First-principles data

GdCu2O4Cl (space group P4/mmm) / r2SCAN meta-GGA / largest atomic magnetic moment 6.83 μB / saturation magnetic polarisation Js 0.52 T / magnitude of the spin polarization at the Fermi level 36 %
CrSbSe3 (space group Pnma) / r2SCAN meta-GGA / largest atomic magnetic moment 2.93 μB / saturation magnetic polarisation Js 0.29 T / ferromagnetic stabilization energy relative to the lowest competing magnetic order 1.8 meV per magnetic atom; vs measured: net moment = 0.6 μB/atom (at 1.8 K, by magnetometry, on a polycrystal)
ThCo3Cu2 (space group R3m) / r2SCAN meta-GGA / largest atomic magnetic moment 1.63 μB / saturation magnetic polarisation Js 0.00 T / magnitude of the spin polarization at the Fermi level 0.0 % / ferromagnetic stabilization energy relative to the lowest competing magnetic order -18 meV per magnetic atom
MgMn2Ni4Al (space group P4/mmm) / r2SCAN meta-GGA (remark: the magnetic order is undecided) / largest atomic magnetic moment 3.73 μB / saturation magnetic polarisation Js 0.00 T / magnitude of the spin polarization at the Fermi level 0.0 % / ferromagnetic stabilization energy relative to the lowest competing magnetic order -1 meV per magnetic atom
LiLa2OsO6 (space group P21/c) / r2SCAN meta-GGA / largest atomic magnetic moment 1.33 μB / saturation magnetic polarisation Js 0.00 T / ferromagnetic stabilization energy relative to the lowest competing magnetic order -19 meV per magnetic atom; vs measured: ordered moment = 1.81 μB (powder, for Os, 3.5 K, neutron diffraction)
CrNiAs (space group P4/nmm) / DFT (PBE) / largest atomic magnetic moment 2.62 μB / saturation magnetic polarisation Js 0.85 T / magnitude of the spin polarization at the Fermi level 24 % / ferromagnetic stabilization energy relative to the lowest competing magnetic order 37.3 meV per magnetic atom; vs measured: CrNiAs (P-62m): ordered moment = 1.25 μB (powder, for Cr, neutron diffraction), saturation moment per atom = 0.3713 μB (powder, 4.2 K, SQUID magnetometry)
Zr2CoH5 (space group I4cm) / DFT (PBE) / largest atomic magnetic moment 0.48 μB / saturation magnetic polarisation Js 0.11 T / magnitude of the spin polarization at the Fermi level 27 % / ferromagnetic stabilization energy relative to the lowest competing magnetic order 5 meV per magnetic atom
K3Cu4Co2S6 (space group C2/m) / r2SCAN meta-GGA / largest atomic magnetic moment 2.18 μB / saturation magnetic polarisation Js 0.00 T / magnitude of the spin polarization at the Fermi level 0.0 % / ferromagnetic stabilization energy relative to the lowest competing magnetic order -32.3 meV per magnetic atom